{"compound": "Co1 Ni1 Pd2", "space_group": "P-6m2", "method": "SevenNet-l3i5 (machine-learned potential)", "lowest optical-branch frequency at the BZ center (negative for an imaginary mode) [cm^-1]": 39.34}
{"compound": "Ag1 O3 Pr1", "space_group": "R-3c", "method": "DFT (PBEsol)", "calculated density [g/cc]": 7.549, "average nearest-neighbor distance [Å]": 2.153, "length of lattice vector a [Å]": 5.856, "cell length c [Å]": 13.19, "average of the 6 shortest interatomic distances from the Ag site [Å]": 2.161}
{"compound": "Pd5AuBi4", "space_group": "Immm", "system": "+1.5% shear strain between [010] and [001]", "method": "AM05", "electronic DOS in a window of about ±0.2 eV centered on the Fermi energy [states/eV per atom]": 0.459}
{"compound": "TaGe", "space_group": "Immm", "method": "DFT (PBEsol)", "electronic DOS in a window of about ±0.2 eV centered on the Fermi energy [states/eV per atom]": 0.244, "average Fermi velocity [10⁵ m/s]": 3.871, "relative total energy (P213 phase taken as zero) [meV per atom]": 96.28}
{"compound": "Cu1 Sc1 Se1 Te1", "space_group": "R3m", "method": "PET-OMat-S+D3(BJ) (machine-learned potential)", "mean atomic volume [Å³/atom]": 26}
{"compound": "As1 K2 Li4 Sb1", "space_group": "Pmm2", "method": "SCAN", "mean atomic volume [Å³/atom]": 25}
{"compound": "Ti7W5", "space_group": "Cmmm", "system": "-1.5% biaxial strain in the (001) plane", "method": "r2SCAN meta-GGA", "electronic DOS in a window of about ±0.4 eV centered on the Fermi energy [states/eV per atom]": 1.302, "energy relative to the unstrained structure [meV per atom]": 6.745, "mean in-plane stress (negative in compression) [GPa]": -4.136}
{"compound": "Co1 O6 Pt1 Sr3", "space_group": "R-3c", "method": "HSE06 hybrid DFT", "calculated band gap E_g [eV]": 2.7}
{"compound": "In3 S1 Se3", "space_group": "R-3m", "method": "r2SCAN meta-GGA", "mean atomic volume [Å³/atom]": 27}
{"compound": "Nb2TaMo6", "space_group": "C2/m", "system": "-1.5% uniaxial strain along [100]", "method": "r2SCAN meta-GGA", "electronic DOS in a window of about ±0.2 eV centered on the Fermi energy [states/eV per atom]": 0.477, "energy relative to the unstrained structure [meV per atom]": 2.904, "uniaxial stress (tension positive) [GPa]": -3.676}
{"compound": "CoCu3Al6", "space_group": "P3m1", "system": "-1.5% uniaxial strain along [1-100], other dimensions held", "method": "DFT (PBEsol)", "electronic DOS in a window of about ±0.2 eV centered on the Fermi energy [states/eV per atom]": 0.191, "energy relative to the unstrained structure [meV per atom]": 2.473, "uniaxial stress (tension positive) [GPa]": -3.601}
{"compound": "Al3 Cu1 Sc2", "space_group": "P3m1", "system": "same cell size and shape as Sc2CuGa3", "method": "HSE06 hybrid DFT", "electronic DOS in a window of about ±0.2 eV centered on the Fermi energy [states/eV per atom]": 0.284, "shear modulus (VRH average) [GPa]": 72.38, "aggregate Young's modulus Y (VRH) [GPa]": 174.8, "elastic stiffness c11 [GPa]": 214.4, "elastic stiffness c12 [GPa]": 74.06, "elastic stiffness c13 [GPa]": 54.28}
{"compound": "C3H9ClSi", "space_group": "P21/m", "system": "+2% isotropic strain within the (100) plane", "method": "HSE06+D3", "average electron effective mass [m0]": 0.55}
{"compound": "Al2 O8 P2 Sn1", "space_group": "P-3", "method": "HSE06 hybrid DFT", "calculated band gap E_g [eV]": 0.0}
{"compound": "Al1 N1 Y3", "space_group": "Pm-3m", "method": "r2SCAN meta-GGA", "ν_H": 0.194, "polycrystalline P-wave velocity [km/s]": 6.348, "transverse elastic wave velocity in the polycrystal [km/s]": 3.913, "Θ_D (elastic) [K]": 460.9}
{"compound": "orthorhombic Ta3N5", "system": "under uniaxial strain of +3% in the [001] direction", "method": "r2SCAN meta-GGA", "mean atomic volume [Å³/atom]": 13, "observed": "unstrained Ta3N5 (Cmcm): volume 12.82 Å³/atom (diffraction)"}